Within r2SCAN+rVV10, Ba2AuSb (space group Fm-3m) (remark: without LO-TO splitting) is found to have a highest Γ-point phonon frequency of 103 1/cm.

Bi2In2Se5 (space group P-3m1) was studied in r2SCAN+rVV10 (remark: has imaginary modes; without LO-TO splitting), where its highest Γ-point phonon frequency equals 174 1/cm.

ordered Mg$_{0.25}$Zn$_{0.75}$O (space group Cm) was studied in r2SCAN meta-GGA (remark: without LO-TO splitting), where its highest Γ-point phonon frequency equals 552 1/cm.

Within r2SCAN+U, MgO$_{6}$Si$_{2}$V (space group C2/c) (remark: without LO-TO splitting) is found to have a highest Γ-point phonon frequency of 1061 1/cm.

Within r2SCAN meta-GGA, HoMn$_{6}$Sn$_{6}$ (space group P6/mmm) (remark: without LO-TO splitting) is found to have a highest Γ-point phonon frequency of 252 1/cm.

Within r2SCAN meta-GGA, kyawthuite (BiSbO4) (space group C2/c) (remark: without LO-TO splitting) is found to have a highest Γ-point phonon frequency of 774 1/cm. When it is measured, the highest zone-centre phonon is 783 cm⁻¹ (powder, Raman).

h-ditungsten trinitride was studied in r2SCAN+rVV10 (remark: has imaginary modes; without LO-TO splitting), where its highest Γ-point phonon frequency equals 713 1/cm.

Within r2SCAN meta-GGA, Cd$_{2}$CuInS$_{4}$ (space group I$\bar{4}$2m) (remark: without LO-TO splitting) is found to have a highest Γ-point phonon frequency of 306 1/cm.

BiCuF$_{2}$S (space group Cmcm) was studied in r2SCAN meta-GGA (remark: without LO-TO splitting), where its highest Γ-point phonon frequency equals 453 1/cm.

KLiSO4 (space group P31c) was studied in r2SCAN meta-GGA (remark: without LO-TO splitting), where its highest Γ-point phonon frequency equals 1200 1/cm.

Within r2SCAN meta-GGA, Bi6ZrO12 (space group R-3) (remark: has imaginary modes; without LO-TO splitting) is found to have a highest Γ-point phonon frequency of 672 1/cm.

Within r2SCAN+rVV10, F$_{8}$Ge$_{2}$Sn (space group C2/m) (remark: without LO-TO splitting) is found to have a highest Γ-point phonon frequency of 562 1/cm.

ferric phosphite (space group P6$_{3}$/m) was studied in r2SCAN+U (remark: without LO-TO splitting), where its highest Γ-point phonon frequency equals 2519 1/cm.

MoO$_{6}$Sr$_{2}$Ta (space group Fm$\bar{3}$m) was studied in r2SCAN+U (remark: has imaginary modes; without LO-TO splitting), where its highest Γ-point phonon frequency equals 866 1/cm.

disodium tetrafluoroberyllate (space group P2$_{1}$/c) was studied in r2SCAN meta-GGA (remark: without LO-TO splitting), where its highest Γ-point phonon frequency equals 917 1/cm.

LaMgFeSnO6 (space group Pc) was studied in r2SCAN+U (remark: without LO-TO splitting), where its highest Γ-point phonon frequency equals 700 1/cm.